DFT results

Q: What does r2SCAN meta-GGA give for a (010)-oriented surface of Ga₃NPAs [Imm2] (7.4 Å film)?
A: The theoretical band-gap energy is 0.3 eV.

Q: What does SevenNet-0 (machine-learned potential) give for Ir₃Zn₂Ga [Cmmm]?
A: The heat of formation is -0.3 eV per atom.

Task: estimate the WC result for a (0001)-oriented surface of Sn [P6₃/mmc] (3.8 Å film, hydrogen-capped).
Answer: ionization energy 4.9 eV

Task: estimate the r²SCAN+rVV10 result for a (11-20)-oriented surface of Sr₂NiCu [R3m] (4.2 Å film).
Answer: density of states N(E) averaged over approximately E_F ± 0.2 eV 0.753 states/eV per atom

Q: What does r²SCAN+D3(BJ)+SOC give for Cl substituting for Se in Y2TeSe [R3m] (1 in 7)?
A: The density of states N(E) averaged over approximately E_F ± 0.4 eV is 0.455 states/eV per atom.

Q: What does r2SCAN meta-GGA give for Mg₃LaY₂Ir₃ [Amm2]?
A: The V/N is 21 Å^3/atom.

Q: What does HSE06 hybrid DFT give for W replacing Sn (W_Sn) in Cr3Si-type Mo₃Sn (1 in 8)?
A: The density of states N(E) averaged over approximately E_F ± 0.4 eV is 0.503 states/eV per atom.

Q: What does r²SCAN+SOC give for Ta replacing Sc (Ta_Sc) in Sc₂Pd₄ZnIn [R-3m] (1 in 8) (remark: doubtful: it includes the strain energy of another functional's geometry)?
A: The ΔE_sub is 1.9 eV.

Task: estimate the DFT (PBEsol) result for N replacing O (N_O) (4-fold site) in NaBiZr₂O₆ [R3] (1 in 18).
Answer: total spin magnetic moment of the cell 1 μ_B and highest spin magnetic moment among all atomic sites 0.658 μ_B

Task: estimate the DFT-LDA result for the (110) surface of SbPS4 [C2221] (10.9 Å film) (remark: doubtful: the cells may differ in a second way, such as a distortion that only some of them made, so their differences needn't come from the stated change).
Answer: E_vac − E_CBM 4.3 eV

Q: What does HSE06 hybrid DFT give for a sheet of Ag₂HfCl₆?
A: The ionization energy is 7.9 eV.

Task: estimate the DFT (PBEsol) result for a neutral vacant O site (Va_O) (next to 3 Mg and 1 Si) in Mg₄SnSiO₈ [C2/m] (28-atom cell, from the pure elements).
Answer: ΔE_f 6.2 eV

Q: What does optB88-vdW give for a (010)-oriented surface of SrCuBiSe₃ [P2₁/m] (6.1 Å film)?
A: The ionization energy is 4.6 eV.

Q: What does HSE06 hybrid DFT give for the (010) surface of Sr4Ca3Au2 [C2/m] (6.2 Å film)?
A: The theoretical band-gap energy is 0.0 eV.

Task: estimate the MACE-MPA-0+D3(BJ) (machine-learned potential) result for a neutral As interstitial in Ga6P2As3Sb [Pmm2] (24-atom cell, from the pure elements).
Answer: ΔE_f 2.3 eV

Q: What does r²SCAN+rVV10 give for Ac2FeN3 [Immm]?
A: The highest spin magnetic moment among all atomic sites is 2.481 μ_B.

Task: estimate the MACE-MPA-0 (machine-learned potential) result for Cd₄ZnHgS₄Se₂ [Cm].
Answer: bulk elastic modulus 48 GPa

Task: estimate the r2SCAN meta-GGA result for Mg2Cd3SeTe4 [R3m].
Answer: heat of formation -0.8 eV per atom

Task: estimate the PBEsol+SOC result for Mn replacing Co (Mn_Co) in RhCoZnSn [F-43m] (25% Mn) (remark: doubtful).
Answer: density of states N(E) averaged over approximately E_F ± 0.4 eV 0.569 states/eV per atom, total spin magnetic moment of the cell 0.004 μ_B, highest spin magnetic moment among all atomic sites 2.582 μ_B and maximum absolute local orbital moment 0.049 μ_B

Task: estimate the GW (G0W0 from PBE) result for chalcopyrite MgSiP₂ [I-42d].
Answer: theoretical largest E_g near the Fermi energy 1.798 eV and theoretical E_LUMO − E_HOMO 1.798 eV
Experimentally, it has a band gap of 2.34 eV (chalcopyrite, UV-vis-NIR transmittance).

Task: estimate the r²SCAN+rVV10 result for a sheet of CoSBr [C2/m] (2 layers).
Answer: ionization energy 6.0 eV

Q: What does r2SCAN meta-GGA give for a neutral Na-on-K antisite (site 1 of 2) in K2NaGaI4 [P2/m] (32-atom cell, from the pure elements)?
A: The ΔE_f is 0.5 eV.

Q: What does r2SCAN meta-GGA give for Pd replacing Ir (Pd_Ir) (site 3 of 3) in W₂Ru₃Ir₃ [Pm] (1 in 12)?
A: The ΔE_sub is 0.8 eV.

Q: What does HISS+SOC give for a (100)-oriented surface of CdSnZn₂Te₄ [I-4] (16.3 Å film)?
A: The theoretical min. direct gap is 1.515 eV.

Task: estimate the MS-PBEl result for TaNb2Se3 [R32].
Answer: theoretical band-gap energy 0.0 eV

Q: What does r²SCAN+rVV10 give for a neutral vacant Se site (Va_Se) (next to 3 Co and 1 Cu) in CuFeCo₄Se₈ [I-4m2] (28-atom cell) (remark: not the ground state)?
A: The density of states N(E) averaged over approximately E_F ± 0.4 eV is 0.397 states/eV per atom, the spin polarization near E_F is 0.29 %, the total spin magnetic moment of the cell is 9.055 μ_B and the highest spin magnetic moment among all atomic sites is 3.195 μ_B.

Task: estimate the HSE06 hybrid DFT result for a (100)-oriented surface of CaCoPdGe₂ [I-4m2] (6.1 Å film) (remark: doubtful).
Answer: workfunction 3.8 eV

Task: estimate the DFT-LDA result for Cu replacing Sn (Cu_Sn) in Ag₂SnSiTe₄ [Fmm2] (1 in 4) (remark: doubtful: it includes the strain energy of another functional's geometry).
Answer: ΔE_sub 0.9 eV

Task: estimate the r2SCAN meta-GGA result for W replacing Ca (W_Ca) in scheelite-type CaMoO₄ [I4₁/a] (1 in 4).
Answer: a 5.090 Å, cell length c 10.85 Å, avg. dopant–NN distance (8 neighbors) 2.105 Å and per-atom volume change ΔV/V_0 -10.03 %

Task: estimate the r2SCAN meta-GGA result for sulvanite-type Cu₃VSe₄.
Answer: a 5.585 Å, D_calc 5.314 g/cm³, mean nearest-neighbor separation 2.366 Å and mean nearest-neighbour (NN) distance of selenium for a coordination number of 4 2.384 Å
As measured, Cu3VSe4 (P-43m) has a = 5.569 Å (powder).

Q: What does WC give for the (100) surface of RhAs [Pnma] (8.4 Å film)?
A: The workfunction is 4.9 eV.

Task: estimate the PET-MAD-S 1.6+D3(BJ) (machine-learned potential) result for AlGeS₃ [P-31m].
Answer: V/N 20 Å^3/atom